Simulation summary

## Sb<sub>2</sub>Se<sub>2</sub>Te, isolated sheet, +1.5% equibiaxial in-plane strain
rev-vdW-DF2 results
remark: without LO-TO splitting
highest optical phonon frequency at Γ: 185 cm-1

## Ba2SrTi3O9 (space group P3m1), +1% uniaxial strain along [1-100]
DFT (PBE) results
a: 5.727 Å
c-axis length: 7.011 Å
ρ: 5.464 g/cm3
average nearest-neighbour interatomic distance: 2.051 Å
minimum first-shell coordination distance d<sub>min</sub> of Ti: 1.845 Å
longest Ti bond length in the first coordination shell: 1.910 Å

## CaBiS2F (space group P4/nmm)
PBE+D3(BJ) results
ρ: 5.212 g/cm3
average nearest-neighbour interatomic distance: 2.510 Å
a: 3.925 Å
c-axis length: 13.74 Å
average distance from the Ca site to its 4 nearest neighbors: 2.367 Å

## SrSiSb (space group R3, #146)
DFT (PBEsol) results
mean atomic volume: 29.1 Å³/atom

## TlBPAs (space group R3m, #160)
DFT (PBE) results
DOS at the Fermi level: 0.148 states/eV per atom

## InSn<sub>2</sub> (space group P2, #3)
DFT (PBEsol) results
ρ: 7.305 g/cm3
average nearest-neighbour interatomic distance: 3.020 Å
a: 3.116 Å
b: 25.13 Å
c-axis length: 4.366 Å
β angle of the conventional unit cell: 110.5 °

## BaCaZr<sub>2</sub>O<sub>6</sub> (space group Amm2, #38)
DFT (PBEsol) results
theoretical minimum direct band gap: 3.675 eV

## In<sub>4</sub>Ga<sub>4</sub>As<sub>7</sub>Sb (space group Amm2, #38)
PET-OMat-S (machine-learned potential) results
lowest zone-centre optic mode frequency (negative when imaginary): 43.48 cm-1

## RbGaTe<sub>2</sub> (space group P6<sub>3</sub>/mmc, #194)
DFT (PBE) results
remark: doubtful
average DOS within approximately ±0.2 eV of the Fermi level: 0.189 states/eV per atom

## LaCo<sub>3</sub>Sn<sub>7</sub> (space group R-3c, #167)
DFT (PBE) results
magnetic moment: 0.00 μB/atom

## Sr<sub>2</sub>TiSnO<sub>6</sub> (space group Fm-3m, #225)
DFT (r2SCAN) results
remark: doubtful: it includes the strain energy of another functional's geometry
E<sub>form</sub>: -2.99 eV per atom

## CoPt<sub>2</sub>PdSi<sub>4</sub> (space group Pm, #6)
PET-OMat-S (machine-learned potential) results
remark: without LO-TO splitting
highest optical phonon frequency at Γ: 422 cm-1

## AuCu3-type YIn<sub>3</sub>
PET-OMAD-S (machine-learned potential) results
mean atomic volume: 23.8 Å³/atom
lab value: volume 24.33 Å³/atom (diffraction)

## LaTi<sub>2</sub>NbO<sub>7</sub> (space group Cmcm, #63)
DFT (PBE) results
magnetic moment: 0.18 μB/atom

## Sr<sub>3</sub>Hg<sub>2</sub> (space group P4/mbm, #127)
DFT (PBE) results
remark: doubtful
average DOS within approximately ±0.2 eV of the Fermi level: 0.930 states/eV per atom

## TiMo<sub>2</sub>CN<sub>2</sub> (space group P-3m1, #164)
PET-OMat-S (machine-learned potential) results
remark: without LO-TO splitting
highest optical phonon frequency at Γ: 607 cm-1

## Ta<sub>2</sub>CN (space group Pmma, #51)
DFT (PBE) results
mean atomic volume: 11.1 Å³/atom

## W<sub>3</sub>Pt (space group Pm-3m, #221)
DFT-LDA results
elastic stiffness c44: 208.8 GPa
Poisson's ratio (Voigt–Reuss–Hill average): 0.322
v<sub>L</sub> (polycrystal): 5.107 km/s
transverse acoustic velocity v<sub>T</sub> in polycrystalline form: 2.615 km/s
Debye temperature Θ<sub>D</sub> from the average sound velocity: 352.5 K

## GaAlN<sub>2</sub> (space group Cm, #8), (001) plane strained biaxially by +2.4%
DFT (PBE) results
a: 11.93 Å
b: 3.249 Å
c-axis length: 7.412 Å
ρ: 4.486 g/cm3
average nearest-neighbour interatomic distance: 1.937 Å
minimum first-shell coordination distance d<sub>min</sub> of N: 1.906 Å

## Sn2SSe3, sheet
DFT (r2SCAN) results
remark: doubtful
E<sub>vac</sub> − E<sub>CBM</sub>: 5.21 eV

## Li<sub>2</sub>CaSi (space group P4/mmm, #123), P4/mmm-ordered, unlike-pair fraction 67%
DFT (PBE) results
mean atomic volume: 21.3 Å³/atom

## Ba<sub>3</sub>ZrSn<sub>2</sub>O<sub>9</sub> (space group P-3m1, #164)
MACE-MPA-0 (machine-learned potential) results
Hill-averaged shear modulus G<sub>H</sub>: 82.50 GPa
polycrystalline Young's modulus (Hill): 205.9 GPa
elastic stiffness c11: 244.3 GPa
elastic stiffness c12: 80.03 GPa
elastic stiffness c13: 82.68 GPa
elastic stiffness c33: 244.8 GPa

## PdNiGeSi (space group P4mm), +1.6% biaxial strain in the (100) plane
PET-OMat-S (machine-learned potential) results
mean atomic volume: 14.0 Å³/atom

## InGaPSb (space group P3m1, #156)
PET-MAD-S 1.6 (machine-learned potential) results
E<sub>form</sub>: -0.30 eV per atom